Computed values

GeSi2 in P-3m1 was studied in B3PW91, where its computed smallest direct gap equals 2.376 eV.
VRh2Ag in Ama2 was studied in PET-OMat-S (machine-learned potential) (remark: without LO-TO splitting), where its top optical phonon equals 232 cm⁻¹.
Ni2S in Cmcm was studied in r2SCAN+rVV10 (remark: without LO-TO splitting), where its top optical phonon equals 371 cm⁻¹.
Within DFT-PBEsol, TiCu2Ga in P4/mmm (remark: without LO-TO splitting) is found to have a top optical phonon of 280 cm⁻¹.
Hf$_2$ZrO$_6$ in Cm was studied in DFT-PBEsol, where its hole mass (harmonic mean over directions) equals 2.939 m_e.
Within SevenNet-0 (machine-learned potential), OsRbF$_6$ in R-3 is found to have a bulk modulus of 13 GPa.
ordered LaAlTe$_{0.5}$Se$_{1.5}$ in Pm was studied in r2SCAN+SOC, where its volume equals 26.0 Å³ per atom.
Ba1 Eu4 Sc1 in #123 was studied in DFT (r2SCAN), where its energy of formation equals 0.08 eV per atom.
Within DFT (r2SCAN), β-molybdenum digermanide (uniaxially strained by +0.8% along [001]) is found to have a density of states within about 0.2 eV of the Fermi level of 0.174 states/eV per atom, a mean Fermi velocity of 4.169 10⁵ m/s, an energy relative to the unstrained cell of 1.085 meV/atom and a uniaxial stress, positive in tension of 2.629 GPa.
CsBrF$_2$ in R-3m ((0001)-plane biaxial strain: +1.5%) was studied in MS0, where its volume equals 25.0 Å³ per atom.
Within LAK, NiCoZrSi$_2$ in I-4m2 (uniaxially strained by +2% along [001]) is found to have a computed band gap of 0.00 eV.
Within hybrid DFT (HSE06), Mg$_2$SnO$_4$ (magnesium orthostannate) in Pbam (remark: doubtful: it includes the strain energy of another functional's geometry) is found to have an energy of formation of -2.34 eV per atom.
Within hybrid DFT (HSE06), hexagonal diamond Si in P63/mmc (-2% biaxial strain in the (11-20) plane) is found to have a lowest optical phonon at the zone centre (negative if imaginary) of 93.77 cm⁻¹.
Within DFT (r2SCAN), rock-salt HfN in Fm-3m (-1% biaxial strain in the (111) plane) is found to have a lattice constant a of 4.508 Å, a density of 13.96 g/cm³, a mean distance to the nearest neighbour of 2.254 Å, a shortest distance from Hf to its first shell of neighbours of 2.254 Å, a longest distance from Hf to its first shell of neighbours of 2.254 Å and a strain normal to the (111) plane of 0.863 %. Experimentally, unstrained HfN (cubic, Fm-3m) has a density of 13.84 g/cm³ (theoretical). Experimentally, unstrained HfN (rock-salt, Fm-3m) has a = 4.525 Å.
Within PET-MAD-S 1.6 (machine-learned potential), RbN$_3$ (rubidium azide) in R-3m (remark: without LO-TO splitting) is found to have a top optical phonon of 2175 cm⁻¹. When RbN3 (I4/mcm) is measured, the highest zone-centre phonon is 2008 cm⁻¹ (infrared).
Ba2IrNiO6 in Fm-3m was studied in optB86b-vdW, where its net moment equals 0.50 μB per atom.